Simulation summary

1. orthorhombic BaZnF4 (Cmc21, no. 36): DFT (PBE) average volume per atom 16 A^3/atom [expt.: volume 14.72 Å³/atom (113 K, diffraction)]
2. orthorhombic AgMgF5 (Imma, no. 74): DFT (r2SCAN) average volume per atom 16 A^3/atom
3. rhombohedral Pb2SbO3Cl (R3, no. 146): HSE06+D3 average volume per atom 22 A^3/atom
4. triclinic ordered Ga0.5Al1.5Te3 (P1, no. 1): DFT (r2SCAN) average volume per atom 32 A^3/atom
5. cubic ScRhPdSb (F-43m, no. 216): DFT (r2SCAN) average volume per atom 17 A^3/atom
6. hexagonal W3Re4B3 (P63mc, no. 186): DFT (r2SCAN) average volume per atom 12 A^3/atom
7. orthorhombic CaLu2O4 (Cmcm, no. 63): DFT (r2SCAN) average volume per atom 13 A^3/atom [expt.: CaLu2O4 (Pnma): volume 13.29 Å³/atom (diffraction)]
8. tetragonal NaV2HS2 (P4/mmm, no. 123): r²SCAN+rVV10 average volume per atom 16 A^3/atom
9. cubic HfNi4Au (F-43m, no. 216): DFT (r2SCAN) average volume per atom 13 A^3/atom
10. orthorhombic KCu2VS4 (Ama2, no. 40): r²SCAN+rVV10 average volume per atom 21 A^3/atom
11. cubic TaFeRu2 (Fm-3m, no. 225): DFT (r2SCAN) average volume per atom 15 A^3/atom
12. cubic Ni2ZnSb (Fm-3m, no. 225): DFT (r2SCAN) average volume per atom 14 A^3/atom